Computed values

Mo₃W₅ (I4̄m2) was studied in PBEsol, where its average volume per atom equals 15.6 Å3/atom.
Mg₂Cd₃SeS₄ (Cm) was studied in PET-MAD-S 1.6 (machine-learned potential), where its average volume per atom equals 24.9 Å3/atom.
Ra3Sr3S2O4 (P-1) was studied in r2SCAN, where its average volume per atom equals 24.5 Å3/atom.
HgZn₃SeTe₃ (Amm2) was studied in PBEsol, where its average volume per atom equals 28.1 Å3/atom.
Hf4InGa (C2/m) was studied in optB88-vdW, where its average volume per atom equals 21.0 Å3/atom.
Within LDA, CaFI (P4/nmm) is found to have an average volume per atom of 22.1 Å3/atom.
Within PET-OMAD-S+D3(BJ) (machine-learned potential), TiSe2Cl2 (P-1) is found to have an average volume per atom of 20.9 Å3/atom.
BaBiO₂I (I4mm) was studied in MACE-MPA-0 (machine-learned potential), where its average volume per atom equals 25.0 Å3/atom. As measured, BaBiO2I (Cmcm) has a volume of 24.69 Å³/atom (diffraction).
InAlPAs (R3m) (+0.5% biaxial strain in the (0001) plane) was studied in r2SCAN, where its average volume per atom equals 24.4 Å3/atom.
Within LDA, Sn₂STe (R3̄m) (at 2 GPa) is found to have an average volume per atom of 25.7 Å3/atom.
BaMg₂SeS₂ (Immm) (-1.5% uniaxial strain along [001]) was studied in r2SCAN, where its average volume per atom equals 24.0 Å3/atom.
MoIrGe (Imma) was studied in r2SCAN, where its average volume per atom equals 14.9 Å3/atom.
Within LDA, SrI₂ (strontium diiodide) (R3̄m) is found to have an average volume per atom of 42.0 Å3/atom. Experimentally, SrI2 (Pbca) has a volume of 41.45 Å³/atom (diffraction).
Within HSE06, Nb₁₀SnPb (C2/m) is found to have an average volume per atom of 18.5 Å3/atom.
MgHfAs₂ (C2/m) was studied in HISS, where its average volume per atom equals 20.5 Å3/atom.
YPd₂Cd (P6₃/mmc) (at 9 GPa) was studied in HSE06, where its average volume per atom equals 18.7 Å3/atom.